First-principles data

MACE-MPA-0 (machine-learned potential) gives zinc orthotellurate [R3] an elastic constant C44 of 27.02 GPa, a Poisson's ratio (Hill average) of 0.377, a longitudinal speed of sound in a polycrystal of 5.603 km/s, a transverse speed of sound in a polycrystal of 2.490 km/s and an elastic Debye temperature of 373.5 K.

DFT (PBE) gives Cu3Au-type Ag3Au an elastic constant C44 of 44.16 GPa, a Poisson's ratio (Hill average) of 0.370, a longitudinal speed of sound in a polycrystal of 3.460 km/s, a transverse speed of sound in a polycrystal of 1.571 km/s and an elastic Debye temperature of 202.2 K.

PET-OMat-S (machine-learned potential) gives Mo2ZrCN2 [I4/mmm] an elastic constant C44 of 70.74 GPa, a Poisson's ratio (Hill average) of 0.328, a longitudinal speed of sound in a polycrystal of 6.992 km/s, a transverse speed of sound in a polycrystal of 3.541 km/s and an elastic Debye temperature of 531.4 K.

PET-OMAD-S (machine-learned potential) gives Hg2ZnS2Se [P3m1] (on the lattice of Cd2ZnS2Se) an elastic constant C44 of 16.68 GPa, a Poisson's ratio (Hill average) of 0.370, a longitudinal speed of sound in a polycrystal of 3.483 km/s, a transverse speed of sound in a polycrystal of 1.581 km/s and an elastic Debye temperature of 184.2 K.

SevenNet-0+D3(BJ) (machine-learned potential) predicts that Ga4Te2SeS [P3m1] has an elastic constant C44 of 7.48 GPa and a Poisson's ratio (Hill average) of 0.307.

PET-OMAD-S (machine-learned potential) predicts that Al4N2AsSb [P-42m] has an elastic constant C44 of 33.17 GPa, a Poisson's ratio (Hill average) of 0.360, a longitudinal speed of sound in a polycrystal of 5.840 km/s, a transverse speed of sound in a polycrystal of 2.728 km/s and an elastic Debye temperature of 359.0 K.

EAM (force field) gives NiCuAl [P3m1] (remark: doubtful: it relaxed to a cell whose proportions differ from the given one's by over 8%) an elastic constant C44 of 20.82 GPa.

vdW-DF-cx gives LiIrIn2 [Fm-3m] an elastic constant C44 of 73.49 GPa, a Poisson's ratio (Hill average) of 0.343, a longitudinal speed of sound in a polycrystal of 3.984 km/s, a transverse speed of sound in a polycrystal of 1.948 km/s and an elastic Debye temperature of 252.1 K.

PET-OMat-S (machine-learned potential) gives RuRhNi [P3m1] an elastic constant C44 of 107.5 GPa, a Poisson's ratio (Hill average) of 0.275, a longitudinal speed of sound in a polycrystal of 6.044 km/s, a transverse speed of sound in a polycrystal of 3.366 km/s and an elastic Debye temperature of 474.1 K.

PET-MAD-S 1.6 (machine-learned potential) predicts that CuPt-ordered Ga2PAs [R3m] has an elastic constant C44 of 39.14 GPa, a Poisson's ratio (Hill average) of 0.236, a Vickers hardness (empirical estimate) of 6.732 GPa, a longitudinal speed of sound in a polycrystal of 5.220 km/s, a transverse speed of sound in a polycrystal of 3.067 km/s and an elastic Debye temperature of 364.1 K.

MACE-MPA-0 (machine-learned potential) predicts that Li6CSe [P-6m2] has an elastic constant C44 of 18.51 GPa, a Poisson's ratio (Hill average) of 0.306, a longitudinal speed of sound in a polycrystal of 5.580 km/s, a transverse speed of sound in a polycrystal of 2.951 km/s and an elastic Debye temperature of 417.6 K.

DFT (r2SCAN) predicts that full-Heusler LiPd2Ge has an elastic constant C44 of 71.63 GPa and a Poisson's ratio (Hill average) of 0.395.

DFT-LDA predicts that SnSi3 [R-3m] has an elastic constant C44 of 42.52 GPa, a Poisson's ratio (Hill average) of 0.251, a Vickers hardness (empirical estimate) of 7.083 GPa, a longitudinal speed of sound in a polycrystal of 6.169 km/s, a transverse speed of sound in a polycrystal of 3.555 km/s and an elastic Debye temperature of 415.0 K.

DFT-LDA gives lonsdaleite germanium (started as lonsdaleite) (remark: doubtful) an elastic constant C44 of 43.23 GPa, a Poisson's ratio (Hill average) of 0.222, a Vickers hardness (empirical estimate) of 7.572 GPa, a longitudinal speed of sound in a polycrystal of 5.040 km/s, a transverse speed of sound in a polycrystal of 3.012 km/s and an elastic Debye temperature of 355.1 K. Experiment gives Ge (Fd-3m) a Poisson's ratio of 0.26 (296 K). Experiment gives Ge (cubic, Fd-3m) a longitudinal speed of sound of 5.295 km/s (0 K) and a transverse speed of sound of 3.207 km/s (0 K). Experiment gives Ge (diamond, Fd-3m) a Knoop hardness of 800 kgf/mm², or 7.85 GPa (298 K). Experiment gives Ge (phase not stated) a Debye temperature of 374 K (low-temperature value).

DFT (PBE) gives platinum an elastic constant C44 of 63.94 GPa. When Pt (Fm-3m) is measured, the C44 is 76.5 GPa (fcc).

PET-MAD-S 1.6 (machine-learned potential) predicts that Pb2Si3Ge5 [I-4m2] has an elastic constant C44 of 38.46 GPa, a Poisson's ratio (Hill average) of 0.281, a longitudinal speed of sound in a polycrystal of 4.266 km/s, a transverse speed of sound in a polycrystal of 2.356 km/s and an elastic Debye temperature of 266.5 K.

DFT (PBEsol) predicts that B2 TaMo has an elastic constant C44 of 73.32 GPa, a Poisson's ratio (Hill average) of 0.338, a longitudinal speed of sound in a polycrystal of 5.125 km/s, a transverse speed of sound in a polycrystal of 2.538 km/s and an elastic Debye temperature of 334.3 K.

MEAM (force field) predicts that MnFeCo3Ni3 [R-3m] has an elastic constant C44 of 76.53 GPa.

PET-OMAD-S (machine-learned potential) gives LuInAl2As4 [P4/mmm] an elastic constant C44 of 10.99 GPa, a Poisson's ratio (Hill average) of 0.341, a longitudinal speed of sound in a polycrystal of 4.156 km/s, a transverse speed of sound in a polycrystal of 2.043 km/s and an elastic Debye temperature of 249.2 K.

PET-OMat-S (machine-learned potential) gives TiSiC2 [P3m1] an elastic constant C44 of 67.62 GPa.

PET-OMAD-S+D3(BJ) (machine-learned potential) gives BiSb3S6 [R3m] an elastic constant C44 of 33.22 GPa.

Stillinger-Weber (force field) predicts that HgZn3S2Se2 [P3m1] has an elastic constant C44 of 24.74 GPa, a Poisson's ratio (Hill average) of 0.334, a longitudinal speed of sound in a polycrystal of 4.431 km/s, a transverse speed of sound in a polycrystal of 2.214 km/s and an elastic Debye temperature of 261.7 K.

MACE-MPA-0 (machine-learned potential) gives Mg2CdZn3O6 [P3m1] an elastic constant C44 of 29.11 GPa.

PET-OMat-S (machine-learned potential) gives TaCoAl2 [I4/mmm] (remark: not the ground state) an elastic constant C44 of 51.52 GPa and a Poisson's ratio (Hill average) of 0.381.

DFT (PBEsol) gives MoTi [Pm-3m] an elastic constant C44 of 8.39 GPa, a Poisson's ratio (Hill average) of 0.457 and a longitudinal speed of sound in a polycrystal of 5.155 km/s.

DFT (PBE) gives rutile SnO2 [P42/mnm] an elastic constant C44 of 84.43 GPa, a Poisson's ratio (Hill average) of 0.289, a longitudinal speed of sound in a polycrystal of 6.546 km/s, a transverse speed of sound in a polycrystal of 3.565 km/s and an elastic Debye temperature of 508.6 K. Experimentally, SnO2 (P42/mnm) has a C44 of 103.1 GPa (single crystal, 300 K), a Poisson's ratio of 0.294 (rutile, 298 K, Hill average from single-crystal constants, ultrasonic pulse), a longitudinal speed of sound of 7.02 km/s (rutile), a transverse speed of sound of 3.818 km/s (rutile, 298 K, Hill average from single-crystal constants, ultrasonic pulse) and a Debye temperature of 570 K.

PET-OMAD-S (machine-learned potential) predicts that In3La3TlGa2 [P-6] has an elastic constant C44 of 31.50 GPa, a Poisson's ratio (Hill average) of 0.301, a longitudinal speed of sound in a polycrystal of 3.405 km/s, a transverse speed of sound in a polycrystal of 1.815 km/s and an elastic Debye temperature of 204.5 K.

Stillinger-Weber (force field) predicts that Cd2ZnSTe2 [P3m1] has an elastic constant C44 of 22.44 GPa, a Poisson's ratio (Hill average) of 0.315, a longitudinal speed of sound in a polycrystal of 3.793 km/s, a transverse speed of sound in a polycrystal of 1.974 km/s and an elastic Debye temperature of 215.4 K.

PET-OMAD-S (machine-learned potential) predicts that In2Ga3AuAs6 [P3m1] has an elastic constant C44 of 13.75 GPa, a Poisson's ratio (Hill average) of 0.358, a longitudinal speed of sound in a polycrystal of 3.782 km/s, a transverse speed of sound in a polycrystal of 1.779 km/s and an elastic Debye temperature of 204.7 K.

PW91 gives rock-salt yttrium monoselenide an elastic constant C44 of 14.58 GPa, a Poisson's ratio (Hill average) of 0.320, a longitudinal speed of sound in a polycrystal of 4.600 km/s, a transverse speed of sound in a polycrystal of 2.367 km/s and an elastic Debye temperature of 274.0 K.

PET-MAD-S 1.6 (machine-learned potential) gives Ge7C [P3m1] an elastic constant C44 of 39.30 GPa, a Poisson's ratio (Hill average) of 0.243, a Vickers hardness (empirical estimate) of 7.172 GPa, a longitudinal speed of sound in a polycrystal of 5.101 km/s, a transverse speed of sound in a polycrystal of 2.971 km/s and an elastic Debye temperature of 361.1 K.

MACE-MPA-0 (machine-learned potential) predicts that palladium(II) selenide [P4_2/m] has an elastic constant C44 of 20.33 GPa.